According to r2SCAN+U, a (210)-oriented surface of cubic Cu₃Mn₂Ta₂O₁₂ (Pn3̄) (remark: perhaps lowered by a distortion) has a surface formation energy of 1.56 J/m².
According to DFT-r2SCAN, FeNiSi4 (I41/amd) has a density of 4.93 g/cc, an energy above the lowest-energy combination of other phases of 25 meV atom⁻¹, a cohesive energy of the solid of 4.96 eV atom⁻¹ and an electronic density of states at the Fermi level N(E_F) of 0.32 per eV per atom.
At the DFT-r2SCAN level, Ba3MgSi2O8 (C2/c) (no spin) shows a density of 5.17 g/cc and a cohesive energy of the solid of 6.05 eV atom⁻¹.
At the DFT-r2SCAN level, the (123) surface of CaHgMo2O8 (I-4) shows a surface formation energy of 0.58 J/m².
According to r2SCAN+U+rVV10, tetragonal Ni(NO₃)₂ (I4₁/a) has an average volume per atom of 12.9 Å³ per atom. Experimentally, Ni(NO3)2 (Pa-3) has a volume of 10.85 Å³/atom (diffraction).
According to DFT-r2SCAN, trigonal Li₃₂Hf₁₆AsN₃₁ (P3m1) has a compression modulus of 134 GPa.
According to DFT-r2SCAN, a (111)-oriented surface of monoclinic NdRuSi₂ (P2₁/m) has a surface formation energy of 1.51 J/m².
At the DFT-r2SCAN level, orthorhombic AlSnF₇ (Imma) shows a theoretical bandgap of 5.93 eV.
At the DFT-r2SCAN level, rhombohedral Co₃Ge₂S₂ (R3̄m) shows a total magnetic moment per atom of 0.14 μB/atom.
According to DFT-r2SCAN, tetragonal ZnAlON (P4₂/m) has a shear modulus G of 65 GPa and a Young's modulus (Y) of 172 GPa.
According to DFT-r2SCAN, triclinic Ti₈C₇ (P1̄) has a total magnetic moment per atom of 0.00 μB/atom.
According to DFT-r2SCAN, rhombohedral Li₉Ta₁₁N₁₆ (R3̄m) has an average volume per atom of 9.6 Å³ per atom.